DFT results

Within LAK, orthorhombic TaWO<sub>4</sub> (space group Cmmm) (remark: doubtful: it includes the strain energy of another functional's geometry) is found to have an energy of formation of -2.40 eV per atom. Within SevenNet-l3i5 (machine-learned potential), tetragonal Pb<sub>3</sub>ZrSn<sub>2</sub>O<sub>9</sub> (space group P4/mmm) is found to have an energy of formation of -1.70 eV per atom. Within PW91, hexagonal BaSb<sub>2</sub> (space group P6/mmm) is found to have an energy of formation of -0.67 eV per atom. Within SCAN, hexagonal PbCdSe<sub>2</sub> (space group P-6m2) (remark: doubtful: it includes the strain energy of another functional's geometry) is found to have an energy of formation of -0.39 eV per atom. Within SCAN, tetragonal MoAs (molybdenum monoarsenide) (space group I4<sub>1</sub>md) (remark: doubtful: it includes the strain energy of another functional's geometry) is found to have an energy of formation of -0.23 eV per atom. cubic platinum dibismuthide was studied in PBEsol, where its energy of formation equals -0.24 eV per atom. Within MACE-MPA-0 (machine-learned potential), orthorhombic CoNiB (space group Ima2) is found to have an energy of formation of -0.26 eV per atom. tetragonal SrCaSn<sub>2</sub>O<sub>6</sub> (space group P4/mmm) was studied in PW91 (remark: doubtful: it includes the strain energy of another functional's geometry), where its energy of formation equals -2.10 eV per atom. Within RPBE, In5P4Sb (space group I-4) (remark: doubtful: it includes the strain energy of another functional's geometry) is found to have an energy of formation of -0.18 eV per atom. monoclinic Pt<sub>4</sub>GeSi<sub>3</sub> (space group Pm) was studied in r2SCAN (remark: doubtful: it includes the strain energy of another functional's geometry), where its energy of formation equals -0.63 eV per atom. Within SevenNet-0 (machine-learned potential), trigonal Na<sub>2</sub>As<sub>2</sub>SnS<sub>6</sub> (space group P-3) is found to have an energy of formation of -0.53 eV per atom. tetragonal LiAlI<sub>4</sub> (lithium tetraiodoaluminate) (space group I4<sub>1</sub>md) was studied in PBE+D3(BJ), where its energy of formation equals -1.04 eV per atom. orthorhombic Au<sub>2</sub>O<sub>3</sub> (auric oxide) (space group Fdd2) was studied in PBEsol, where its energy of formation equals -0.12 eV per atom. In the lab, Au2O3 (Fdd2) shows a formation enthalpy of -3 kcal/mol. trigonal KNaSeO<sub>4</sub> (space group P-3m1) was studied in MACE-MPA-0+D3(BJ) (machine-learned potential), where its energy of formation equals -1.58 eV per atom. MgCdZn2O4 (space group P4mm) was studied in PBE (remark: doubtful: it includes the strain energy of another functional's geometry), where its energy of formation equals -1.46 eV per atom. Co3RhAl4 (space group Im-3m) was studied in RPBE (remark: doubtful: it includes the strain energy of another functional's geometry), where its energy of formation equals -0.65 eV per atom. Within LDA, orthorhombic ScPb<sub>2</sub>TaO<sub>6</sub> (space group Amm2) (remark: doubtful: it includes the strain energy of another functional's geometry) is found to have an energy of formation of -2.65 eV per atom. Within PET-OMat-S (machine-learned potential), orthorhombic LaSbN<sub>2</sub>I<sub>2</sub> (space group Pmm2) (remark: doubtful: it includes the strain energy of another functional's geometry) is found to have an energy of formation of -0.42 eV per atom. tetragonal In<sub>2</sub>BP<sub>2</sub>As (space group I-4m2) was studied in PBE (remark: doubtful: it includes the strain energy of another functional's geometry), where its energy of formation equals 0.09 eV per atom. tetragonal Mo<sub>8</sub>N<sub>5</sub> (space group P-4m2) was studied in r2SCAN, where its energy of formation equals -0.33 eV per atom. TiCu (space group P-6m2) was studied in MACE-MPA-0 (machine-learned potential), where its energy of formation equals 0.11 eV per atom. Experiment gives TiCu (P4/nmm) a formation enthalpy of -22.2 kJ/mol (powder, calorimetry). trigonal HgCdSeTe (space group P3m1) was studied in PBEsol, where its energy of formation equals -0.33 eV per atom. Within LDA, trigonal Pb<sub>2</sub>HgI<sub>6</sub> (space group P3m1) is found to have an energy of formation of -0.93 eV per atom. Li6O2ClBr (space group P4/mmm) was studied in PBEsol+D3(BJ), where its energy of formation equals -2.02 eV per atom. Within MACE-MPA-0 (machine-learned potential), Ge2SbNbO6 (space group Amm2) is found to have an energy of formation of -1.64 eV per atom. Within TPSS, monoclinic Zr<sub>4</sub>Si<sub>3</sub>Ge (space group P2/m) (remark: doubtful: it includes the strain energy of another functional's geometry) is found to have an energy of formation of -0.63 eV per atom. Within PET-OMat-S (machine-learned potential), trigonal FeCoPt (space group P3m1) is found to have an energy of formation of -0.02 eV per atom. BiInGa2O6 (space group R3) was studied in LDA (remark: doubtful: it includes the strain energy of another functional's geometry), where its energy of formation equals -1.77 eV per atom. Within PBEsol, Au2In (space group I4/mmm) is found to have an energy of formation of -0.16 eV per atom. Within r2SCAN, trigonal In<sub>2</sub>GaSe<sub>3</sub> (space group P-3m1) (remark: doubtful: it includes the strain energy of another functional's geometry) is found to have an energy of formation of -0.49 eV per atom. Within PBE, CuAu-type InGaP<sub>2</sub> is found to have an energy of formation of -0.34 eV per atom. Within PBEsol, AsSbSeTe2 (space group Cm) is found to have an energy of formation of -0.10 eV per atom.